tetragonal Nb8Re (I4/mmm, no. 139) | r²SCAN | cell length a: 9.858 Å | length of lattice vector c: 3.251 Å | ρ: 9.771 g cm⁻³ | mean nearest-neighbour (NN) spacing: 2.804 Å | shortest bond length from Nb to its first coordination sphere: 2.782 Å | d_max from Nb to its first coordination shell: 3.333 Å
monoclinic Al2Cu2SeTe3 (C2, no. 5) | r²SCAN | cell length a: 13.12 Å | lattice parameter b: 5.930 Å | length of lattice vector c: 5.935 Å | ρ: 5.159 g cm⁻³ | mean nearest-neighbour (NN) spacing: 2.492 Å | interaxial angle β in the conventional cell: 116.4 °
tetragonal molybdic oxide (P-421m, no. 113) | GGA-PBEsol | cell length a: 7.567 Å | length of lattice vector c: 3.912 Å | ρ: 4.269 g cm⁻³ [experimental value: MoO3 (orthorhombic, Pnma): density 4.71 g/cm³]
UReB3 (P63/mmc) | r²SCAN | cell length a: 5.061 Å | length of lattice vector c: 5.097 Å | ρ: 13.41 g cm⁻³ | mean nearest-neighbour (NN) spacing: 2.011 Å | shortest bond length from U to its first coordination sphere: 2.573 Å | d_max from U to its first coordination shell: 2.736 Å [experimental value: a = 5.083, c = 5.095 Å (diffraction)]
monoclinic Ni2Si4TiW (P2/m, no. 10) | r²SCAN | cell length a: 4.526 Å | lattice parameter b: 3.368 Å | length of lattice vector c: 6.908 Å | ρ: 7.277 g cm⁻³ | mean nearest-neighbour (NN) spacing: 2.392 Å | interaxial angle β in the conventional cell: 90.38 °
orthorhombic cesium lead tribromide (Pnma, no. 62) | r²SCAN | cell length a: 9.848 Å | lattice parameter b: 4.611 Å | length of lattice vector c: 16.94 Å | ρ: 5.006 g cm⁻³ | mean nearest-neighbour (NN) spacing: 3.117 Å | shortest bond length from Pb to its first coordination sphere: 2.867 Å [experimental value: a = 5.874 Å (perovskite, on the paper's own axes), density 4.87 g/cm³ (orthorhombic, 300 K)]
tetragonal GeLaRu (P4/nmm, no. 129) | r²SCAN | cell length a: 4.339 Å | length of lattice vector c: 7.074 Å | ρ: 7.794 g cm⁻³ | mean nearest-neighbour (NN) spacing: 2.703 Å
monoclinic Ag2AuRbS2 (C2/c, no. 15) | r²SCAN | cell length a: 10.11 Å | lattice parameter b: 5.952 Å | length of lattice vector c: 11.32 Å | ρ: 5.482 g cm⁻³ | mean nearest-neighbour (NN) spacing: 2.561 Å | interaxial angle β in the conventional cell: 90.95 °
rhombohedral CMo2Zn (R-3m, no. 166) | r²SCAN | cell length a: 3.028 Å | length of lattice vector c: 20.08 Å | ρ: 8.414 g cm⁻³ | mean nearest-neighbour (NN) spacing: 2.273 Å
monoclinic As3La4PPd2Pt2 (C2, no. 5), +2% biaxial strain in the (001) plane | r²SCAN | cell length a: 8.871 Å | lattice parameter b: 15.36 Å | length of lattice vector c: 9.138 Å | ρ: 8.628 g cm⁻³ | mean nearest-neighbour (NN) spacing: 2.738 Å | shortest bond length from As to its first coordination sphere: 2.577 Å
LaIrSi (P213), at 1 GPa | r²SCAN | cell length a: 6.394 Å | ρ: 9.125 g cm⁻³ | mean nearest-neighbour (NN) spacing: 2.595 Å | shortest bond length from Ir to its first coordination sphere: 2.331 Å | d_max from Ir to its first coordination shell: 2.331 Å | ΔV/V_0: -0.845 % [experimental value: LaIrSi (P213) at ambient pressure: a = 6.363 Å (diffraction)]
hexagonal AuMgSc (P-62m, no. 189) | r²SCAN | cell length a: 7.329 Å | length of lattice vector c: 3.887 Å | ρ: 7.335 g cm⁻³ | mean nearest-neighbour (NN) spacing: 2.797 Å
tetragonal ErGa4Ti2 (I4/mmm, no. 139), +1% biaxial strain in the (001) plane | GGA-PBEsol | cell length a: 6.763 Å | ρ: 7.422 g cm⁻³ | mean nearest-neighbour (NN) spacing: 2.700 Å [experimental value: unstrained ErGa4Ti2 (YbMo2Al4 type, I4/mmm): a = 6.706, c = 5.47 Å (powder diffraction), density 7.32 g/cm³ (X-ray density, powder diffraction)]
monoclinic C12H9NOS2 (P21/c, no. 14), at 1 GPa | HSE06+D3 | cell length a: 6.722 Å | lattice parameter b: 7.042 Å | length of lattice vector c: 21.70 Å | ρ: 1.602 g cm⁻³ | mean nearest-neighbour (NN) spacing: 1.202 Å | shortest bond length from N to its first coordination sphere: 1.367 Å
tetragonal CoFeNd2O6 (P4/mmm, no. 123), at 10 GPa | GGA-PBEsol | cell length a: 3.706 Å | length of lattice vector c: 7.321 Å | ρ: 8.244 g cm⁻³ | mean nearest-neighbour (NN) spacing: 1.985 Å | shortest bond length from Fe to its first coordination sphere: 1.840 Å | d_max from Fe to its first coordination shell: 1.853 Å
pentlandite-type Co9Se8 | GGA-PBEsol | cell length a: 10.16 Å | ρ: 7.367 g cm⁻³ | mean nearest-neighbour (NN) spacing: 2.257 Å [experimental value: a = 10.431 Å (Co9S8 type)]
monoclinic C5H7N3O3 (P21/c, no. 14), at 2 GPa | r²SCAN+D3(BJ) (remark: doubtful: two programs disagree under rVV10) | cell length a: 3.706 Å | lattice parameter b: 15.05 Å
tetragonal Ru8Ta (I4/mmm, no. 139) | r²SCAN | cell length a: 8.154 Å | length of lattice vector c: 3.815 Å | ρ: 12.96 g cm⁻³ | mean nearest-neighbour (NN) spacing: 2.645 Å
C5H12Cl2N2Pd (P212121), at 1.5 GPa | r²SCAN+rVV10 | cell length a: 6.970 Å | lattice parameter b: 9.783 Å | length of lattice vector c: 11.50 Å | ρ: 2.350 g cm⁻³ | mean nearest-neighbour (NN) spacing: 1.228 Å | shortest bond length from Cl to its first coordination sphere: 2.243 Å [experimental value: C5H12Cl2N2Pd (P212121): a = 7.213, b = 10.595, c = 11.664 Å (150 K, diffraction, on the paper's own axes)]
In2Ga2PSb3 (P3m1), -1.6% biaxial strain in the (0001) plane | r²SCAN | cell length a: 4.291 Å | length of lattice vector c: 14.57 Å | ρ: 5.469 g cm⁻³ | mean nearest-neighbour (NN) spacing: 2.635 Å | shortest bond length from P to its first coordination sphere: 2.557 Å | d_max from P to its first coordination shell: 2.560 Å
9R-barium ruthenium trioxide (R-3m, no. 166), +1.5% uniaxial strain along [1-100] | r²SCAN | cell length a: 5.811 Å | length of lattice vector c: 21.52 Å | ρ: 6.872 g cm⁻³ | mean nearest-neighbour (NN) spacing: 2.167 Å | shortest bond length from O to its first coordination sphere: 1.972 Å | d_max from O to its first coordination shell: 2.011 Å [experimental value: unstrained BaRuO3 (9R, R-3m): a = 5.75, c = 21.6 Å (ceramic)]
monoclinic Co2CuFeGe8La4 (Cm, no. 8), at 5 GPa | r²SCAN | cell length a: 8.503 Å | lattice parameter b: 8.359 Å | length of lattice vector c: 8.641 Å | ρ: 7.665 g cm⁻³ | mean nearest-neighbour (NN) spacing: 2.528 Å | shortest bond length from Ge to its first coordination sphere: 2.263 Å
orthorhombic Hf3Si4Ta4Ti (Amm2, no. 38), -2% biaxial strain in the (001) plane | r²SCAN | cell length a: 5.016 Å | lattice parameter b: 8.676 Å | length of lattice vector c: 8.986 Å | ρ: 12.05 g cm⁻³ | mean nearest-neighbour (NN) spacing: 2.592 Å | shortest bond length from Ta to its first coordination sphere: 2.604 Å
rhombohedral Mg7Se5Te2 (R3m, no. 160), -1% uniaxial strain along [11-20] | r²SCAN | cell length a: 4.305 Å | length of lattice vector c: 74.08 Å | ρ: 3.462 g cm⁻³ | mean nearest-neighbour (NN) spacing: 2.597 Å | shortest bond length from Mg to its first coordination sphere: 2.570 Å | d_max from Mg to its first coordination shell: 2.788 Å